Calculated properties

Formula; Space group; Case; Functional; Remark; Highest zone-center phonon [cm⁻¹]; expt.
B4NP2As; Pmm2; -; PET-OMAD-S (machine-learned potential); without LO-TO splitting; 878; -
Cd2Mg3S2Te3; R3m; +2% biaxial (0001) strain at constant perpendicular cell length; PET-MAD-S 1.6 (machine-learned potential); without LO-TO splitting; 305; -
PdTeO3; P2_1/m; -; r²SCAN+rVV10; without LO-TO splitting; 702; -
RbLiGeF6; P312; +1.2% shear strain between [0001] and [1-100]; PBEsol; without LO-TO splitting; 585; -
CdAl4P4Se; R3m; -; r2SCAN; without LO-TO splitting; 461; -
hexagonal WSi2; -; -; PBEsol; without LO-TO splitting; 420; WSi2 (I4/mmm): highest zone-centre phonon 450 cm⁻¹ (film, Raman scattering)
SnGe3O6; R3; at 1.5 GPa; r²SCAN+rVV10; without LO-TO splitting; 679; -
HgZn3Se2Te2; P3m1; uniaxial [11-20] strain of +3%; Stillinger-Weber (force field); without LO-TO splitting; 314; -